Calculated properties

Zn11La3 (Immm)
functional: r2SCAN+rVV10
computed band-gap energy: 0.00 eV

LiGe2N3 (Cmc2_1)
functional: HSE
computed band-gap energy: 4.30 eV
expt.: optical gap 3.9 eV (at room temperature, by diffuse reflectance, on a powder)

Mg3Au (P63/mmc)
functional: r²SCAN
computed band-gap energy: 0.00 eV

Sb2S6O21 (P-1)
functional: HSE06+D3
computed band-gap energy: 6.09 eV

ZnPt(CN)4 (zinc tetracyanoplatinate) (P4_2/mcm)
functional: HSE
computed band-gap energy: 5.52 eV

LaP3O9 (C2221)
functional: evGW0
computed band-gap energy: 9.44 eV

FeB12S11O54 (P1)
functional: HSE
computed band-gap energy: 3.36 eV

SrBa2TeO6 (R-3)
functional: r²SCAN
computed band-gap energy: 4.26 eV

ScGa11Si36C36N12 (Cm)
functional: r²SCAN
computed band-gap energy: 2.95 eV

alpha-rhombohedral boron
functional: HSE
computed band-gap energy: 2.10 eV
expt.: B (β, R-3m): band gap 1.5 eV (300 K)

Sn2Cu2Sr (C2/m)
functional: r²SCAN
computed band-gap energy: 0.00 eV

Zn2GeS4 (I-4)
functional: HSE
computed band-gap energy: 3.11 eV

La32SiN31 (Pm-3m)
functional: r²SCAN
computed band-gap energy: 0.00 eV

TbBiV2O8 (I-4m2)
functional: r2SCANh
remark: 4f levels left out
computed band-gap energy: 3.89 eV
expt.: TbBiV2O8 (alloy, I41/amd): band gap 2.62 eV (diffuse reflectance)

spinel In5CuS8
functional: DD-r2SCANH with spin-orbit coupling
computed band-gap energy: 1.22 eV
expt.: In5CuS8 (alloy, Fd-3m): band gap 1.5 eV (optical gap)

rhombohedral bismuth selenide
functional: r2SCAN+rVV10
computed band-gap energy: 0.62 eV
expt.: band gap 0.22 eV (rhombohedral tetradymite, 10 K, luminescence)

Ga2Cu2Te3Se (C2)
functional: HSE06+D3
computed band-gap energy: 1.51 eV

Zn15SrSi8O32 (P1)
functional: r2SCANh
computed band-gap energy: 4.37 eV

In7Ag16LuB8S32 (I-4)
functional: HSE
computed band-gap energy: 2.21 eV

PbLi2I4 (Cmmm)
functional: HSE
computed band-gap energy: 3.52 eV

Ca3Ga3NbSi2O14 (CNGS) (P321)
functional: HSE
computed band-gap energy: 5.32 eV

Al2Ti5CN2 (R3m)
functional: HSE
computed band-gap energy: 0.00 eV

GeAs2Se4 (R-3m)
functional: DD-RSH-CAM with spin-orbit coupling
computed band-gap energy: 0.62 eV

InNa3Cl6 (P-31c)
functional: HSE
computed band-gap energy: 5.38 eV